DFT results

[r2SCAN] Y4AuHg3 (P4/mmm): volume = 24.8 Å³/atom
[r2SCAN+U] CoMn2F6 (P-1): volume = 12.6 Å³/atom
[r2SCAN] Rb2TiO3 (Cmce): volume = 19.9 Å³/atom
[PBE] Ta4PtSi (P4/nbm): volume = 17.1 Å³/atom
[r2SCAN] LuIr3B (Pm-3m): volume = 14.5 Å³/atom
[PBEsol] Ru2NbSn (Fm-3m): volume = 15.8 Å³/atom
[r2SCAN] NaCaAl4 (F-43m): volume = 20.8 Å³/atom
[r2SCAN] Cs2AgRhI6 (Fm-3m): volume = 37.9 Å³/atom
[r2SCAN+U] MgMn19O20 (Pm): volume = 13.2 Å³/atom
[r2SCAN+U] LaWO3 (Pnma): volume = 13.5 Å³/atom
[r2SCAN] Li2ZrF6 (P-31m): volume = 10.9 Å³/atom [experimental value: volume 11.09 Å³/atom (diffraction)]
[r2SCAN] Sc2S3 (Fddd): volume = 21.4 Å³/atom
[PBE] YCuAs2 (P4/nmm): volume = 18.9 Å³/atom [experimental value: volume 18.67 Å³/atom (293 K, diffraction)]
[r2SCAN] Sr2Mn4GeP3 (P3m1): volume = 21.5 Å³/atom
[r2SCAN+U] Li2Co2(SO4)3 (C2): volume = 13.1 Å³/atom
[r2SCAN+U+rVV10] Rb2CoCl5 (P4/mmm): volume = 28.5 Å³/atom
[r2SCAN] Dy2GaGe2 (Immm): volume = 21.2 Å³/atom
[HSEsol] Li4BaMgTe4 (P2/m): volume = 27.0 Å³/atom
[r2SCAN+U] Mn2FeCr3O8 (R-3m): volume = 10.8 Å³/atom
[HSE06] Lu2AgNbO6 (R3): volume = 13.2 Å³/atom
[r2SCAN] NiPd (Fd-3m): volume = 13.0 Å³/atom
[r2SCAN+rVV10] tolbachite (CuCl2) (C2/m): volume = 21.2 Å³/atom [experimental value: volume 21.92 Å³/atom (diffraction)]
[PBE] CsCu2VS4 (Ama2): volume = 25.2 Å³/atom
[PBE] BiU2N2 (I4/mmm): volume = 19.2 Å³/atom [experimental value: volume 19.37 Å³/atom (diffraction)]
[rev-vdW-DF2] AsF5 (P63/mmc): volume = 15.2 Å³/atom [experimental value: volume 15.42 Å³/atom (diffraction)]
[PBE] Li2Be5H12 (C2): volume = 8.4 Å³/atom
[r2SCAN] Cs3YF6 (R-3c): volume = 25.2 Å³/atom [experimental value: Cs3YF6 (I4/mmm): volume 23.21 Å³/atom (diffraction)]
[r2SCAN] BaS·8H2O (Amm2): volume = 8.3 Å³/atom
[r2SCAN] Ir5Sn7 (I4mm): volume = 19.9 Å³/atom
[r2SCAN+rVV10] Li2AuCl3 (R-3m): volume = 19.1 Å³/atom
[r2SCAN+rVV10] cubic CdO2 (Pa-3): volume = 12.3 Å³/atom
[r2SCAN+rVV10] LaMnGeF (P4/nmm): volume = 18.5 Å³/atom